Simulation summary

Formula & Symmetry & System & Functional & Average volume per atom [A^3/atom] & lab value \\
\hline
Hg2 Mg2 Se3 Te1 & P3m1, trigonal & - & r²SCAN & 30 & - \\
Cu3Au-type ScIr$_{3}$ & - & - & HSEsol & 15 & - \\
Ca1 O8 Sn3 Sr1 & Cm, monoclinic & - & MACE-MPA-0+D3(BJ) (machine-learned potential) & 15 & - \\
C1 Lu3 & Immm, orthorhombic & - & PET-OMat-S (machine-learned potential) & 23 & - \\
Al2 Cd3 Se6 & R3, rhombohedral & - & LDA & 26 & - \\
ZrTiS4Br3Cl & P1 & - & r²SCAN+D3(BJ) & 25 & - \\
L12 VRh$_{3}$ & - & - & optB88-vdW & 14 & volume 13.66 Å³/atom (diffraction) \\
Cl1 Cs1 H1 O1 Rb1 & P1, triclinic & +0.75% equibiaxial strain in (001) & r²SCAN+D3(BJ) & 27 & - \\
Mo2 Nb3 Ru1 & P4/mmm, tetragonal & - & TPSS & 17 & - \\
I6 In1 Na2 Y1 & R3, rhombohedral & - & r²SCAN & 41 & - \\
Ca2PtAu & Amm2 & - & r²SCAN & 24 & - \\
Ba2 Br1 O3 Tl1 & P4/nmm, tetragonal & - & r²SCAN+D3(BJ) & 21 & - \\
Ca2 Cd1 Te4 Zn1 & I-4, tetragonal & - & r²SCAN & 38 & - \\
SrAlZn2Ga & Imm2 & - & r²SCAN & 20 & - \\
In2 N1 Zn6 & Fm-3m, cubic & - & AM05 & 15 & - \\
InGaAsSb & P4mm & -0.75% biaxial strain in the (001) plane & HISS+SOC & 25 & - \\
Rh1 Ti1 Zn1 & P4mm, tetragonal & - & SOGGA & 14 & - \\
Ga3In2Bi5 & I-4m2 & - & LDA & 33 & - \\
Ca2 Ir1 Zn6 & P-3m1, trigonal & - & r²SCAN+rVV10+SOC & 17 & - \\
Pd1 Si2 & I4/mcm, tetragonal & - & LDA & 14 & - \\
Co1 Cu1 Zn1 Zr1 & F-43m, cubic & - & MACE-MPA-0 (machine-learned potential) & 15 & - \\
Ba1 Cd1 Ni2 & R-3m, rhombohedral & - & LDA & 21 & - \\
Ti2MoZn & Fm-3m & - & PET-OMat-S (machine-learned potential) & 16 & - \\
Br3 P1 Sr3 & Pm-3m, cubic & - & GGA-PBEsol & 33 & - \\
Ge6SiO8 & F-43m & - & MACE-MPA-0 (machine-learned potential) & 16 & - \\
Co1 Cr1 Nb1 & Imma, orthorhombic & - & r²SCAN & 13 & - \\
Al4 Ru5 Ta1 & P4/mmm, tetragonal & - & BEEF-vdW & 14 & - \\
stannite CZTSe & - & -2% equibiaxial strain in (110) & r²SCAN & 23 & unstrained Cu2ZnSnSe4 (I-42m): volume 22.93 Å³/atom (diffraction) \\
Pd2 Sc1 Si2 & I4/mmm, tetragonal & - & SevenNet-l3i5 (machine-learned potential) & 16 & - \\
Ag1 Cu1 Mg1 & P4/nmm, tetragonal & - & PET-MAD-S 1.6 (machine-learned potential) & 16 & - \\
Hg1 Mg1 S2 & P3m1, trigonal & - & PET-OMAD-S (machine-learned potential) & 24 & - \\
Sc2TlO4F & C2/m & - & r²SCAN & 11 & - \\